{"formula": "rutile-type iridium oxide", "lab value": "volume 10.68 Å³/atom (diffraction)", "xc": "DFT (r2SCAN)", "V/N [Å3/atom]": 10.8}
{"formula": "NbMo", "sg": "Cmme, No. 67", "lab value": "Nb0.5Mo0.5 (alloy, bcc, Im-3m): Debye temperature 380 K (calorimetric)", "xc": "DFT (r2SCAN)", "Voigt-Reuss-Hill Poisson ratio ν_VRH": 0.344, "polycrystalline longitudinal sound velocity [km s⁻¹]": 5.848, "transverse wave speed cT in a polycrystalline solid [km s⁻¹]": 2.853, "Debye temperature from elastic constants [K]": 373.2}
{"formula": "full-Heusler LuPd2Sn", "xc": "PET-OMAD-S (machine-learned potential)", "bulk modulus B0 [GPa]": 120}
{"formula": "sodium iodide (NaI)", "sg": "Fm-3m, No. 225", "lab value": "band gap 5.9 eV (rock salt, mostly low-temperature values)", "xc": "HSE06@PBE", "calculated energy band gap [eV]": 4.63}
{"formula": "wurtzite zinc telluride", "case": "(0001)-plane biaxial strain: -1.2%", "lab value": "unstrained ZnTe (P63mc): volume 27.59 Å³/atom (diffraction)", "xc": "PET-MAD-S 1.6 (machine-learned potential)", "V/N [Å3/atom]": 28.0}
{"formula": "CaCu5-type YCu5", "xc": "PET-OMAD-S (machine-learned potential)", "isotropic shear modulus μ (Hill approximation) [GPa]": 45.94, "Young's modulus E in the Hill approximation [GPa]": 121.4, "elastic modulus C11 [GPa]": 169.5, "elastic modulus C12 [GPa]": 81.55, "elastic modulus C13 [GPa]": 80.53, "elastic modulus C33 [GPa]": 194.1}
{"formula": "ordered Sn0.5Ge0.25Si0.25", "sg": "P-4m2, No. 115", "case": "ε_[001] = +2%, uniaxial", "xc": "DFT (r2SCAN)", "E(ε) − E(0) [meV atom⁻¹]": 2.465, "axial stress under uniaxial loading (tensile positive) [GPa]": 1.516}
{"formula": "Ga2AlP2Sb", "sg": "Cm, No. 8", "xc": "rSCAN", "effective mass of electrons [mₑ]": 0.26}
{"formula": "rutile tin dioxide", "xc": "DFT (LDA)", "harmonic mean of the directional hole effective masses [mₑ]": 1.375}
{"formula": "3C-silicon carbide", "sg": "F-43m, No. 216", "case": "ε_[110] = +1%, uniaxial", "lab value": "unstrained SiC (F-43m): volume 10.35 Å³/atom (diffraction)", "xc": "PET-OMat-S (machine-learned potential)", "V/N [Å3/atom]": 10.5}
{"formula": "Ta2VCN2", "sg": "P3m1", "xc": "SevenNet-0 (machine-learned potential)", "elastic modulus C44 [GPa]": 50.46, "Voigt-Reuss-Hill Poisson ratio ν_VRH": 0.348, "polycrystalline longitudinal sound velocity [km s⁻¹]": 5.801, "transverse wave speed cT in a polycrystalline solid [km s⁻¹]": 2.798, "Debye temperature from elastic constants [K]": 425.6}
{"formula": "RbSnAs", "sg": "P63mc, No. 186", "xc": "DFT (LDA)", "remark": "without LO-TO splitting", "ω_max(Γ) [cm^-1]": 219}
{"formula": "Na5LiS3", "sg": "Imm2, No. 44", "xc": "DFT (PBEsol)", "transverse wave speed cT in a polycrystalline solid [km s⁻¹]": 2.823, "Debye temperature from elastic constants [K]": 336.0}
{"formula": "MoPt", "sg": "Pmma, No. 51", "case": "(010)-plane biaxial strain: +1.5%", "xc": "DFT (r2SCAN)", "density of states within about 0.2 eV of the Fermi energy [states/eV per atom]": 0.616, "average band velocity magnitude at EF [10⁵ m/s]": 4.327, "orientationally averaged unscreened plasma frequency [eV]": 5.300, "directionally averaged resistivity–mean free path product [10⁻¹⁶ Ω m²]": 10.02, "E(ε) − E(0) [meV atom⁻¹]": 13.09, "average in-plane stress (σxx + σyy)/2 (tensile > 0) [GPa]": 9.063}
{"formula": "WMoCSi", "sg": "Pmm2, No. 25", "xc": "PET-OMat-S (machine-learned potential)", "enthalpy of formation [eV per atom]": 0.00}
{"formula": "ScInGaN3", "sg": "P3m1, No. 156", "case": "(0001)-plane biaxial strain: +0.75%", "xc": "BLYP", "E(ε) − E(0) [meV atom⁻¹]": 1.645, "average in-plane stress (σxx + σyy)/2 (tensile > 0) [GPa]": 2.854}
{"formula": "pyrite iron(II) disulfide", "case": "at 5 GPa", "lab value": "FeS2 (Pa-3) at ambient pressure: longitudinal speed of sound 7.865 km/s (295 K, Voigt-Reuss-Hill average of measured elastic constants); FeS2 (pyrite, Pa-3) at ambient pressure: Poisson's ratio 0.137, transverse speed of sound 5.18 km/s, Debye temperature 645 K (calorimetric)", "xc": "DFT (PBEsol)", "Voigt-Reuss-Hill Poisson ratio ν_VRH": 0.189, "polycrystalline longitudinal sound velocity [km s⁻¹]": 8.839, "transverse wave speed cT in a polycrystalline solid [km s⁻¹]": 5.474, "Debye temperature from elastic constants [K]": 778.8}
{"formula": "AlB2-type molybdenum diboride", "lab value": "volume 8.27 Å³/atom (diffraction)", "xc": "PET-OMat-S (machine-learned potential)", "V/N [Å3/atom]": 8.8}
{"formula": "LaZn", "sg": "Pm-3m", "case": "at 4 GPa", "xc": "DFT (PBEsol)", "density of states within about 0.2 eV of the Fermi energy [states/eV per atom]": 0.949, "average band velocity magnitude at EF [10⁵ m/s]": 4.680, "isotropic shear modulus μ (Hill approximation) [GPa]": 28.43, "Young's modulus E in the Hill approximation [GPa]": 74.93, "elastic modulus C11 [GPa]": 86.40, "elastic modulus C12 [GPa]": 59.73}
{"formula": "ordered Al0.25In0.75P", "sg": "P-43m, No. 215", "lab value": "Al0.25In0.75P (alloy, P63mc): band gap 2.05 eV (nanostructure, 300 K, cathodoluminescence)", "xc": "HSE06@PBE", "calculated energy band gap [eV]": 1.98}
{"formula": "CoAuAl2", "sg": "Fm-3m, No. 225", "xc": "DFT (PBEsol)", "V/N [Å3/atom]": 13.6}
{"formula": "NiAs-type IrSn", "sg": "P63/mmc, No. 194", "case": "(0001)-plane biaxial strain: +1.6%", "lab value": "unstrained IrSn (P63/mmc): volume 19.05 Å³/atom (diffraction)", "xc": "optB88-vdW", "V/N [Å3/atom]": 20.9}
{"formula": "TiMoC", "sg": "I41md", "xc": "PET-OMat-S (machine-learned potential)", "V/N [Å3/atom]": 12.9}
{"formula": "wurtzite zinc sulphide", "case": "(0001)-plane biaxial strain: -3%", "lab value": "unstrained ZnS (2H, P63mc): band gap 3.91 eV (2 K, gap at Gamma)", "xc": "HSE06@PBE", "calculated energy band gap [eV]": 3.44}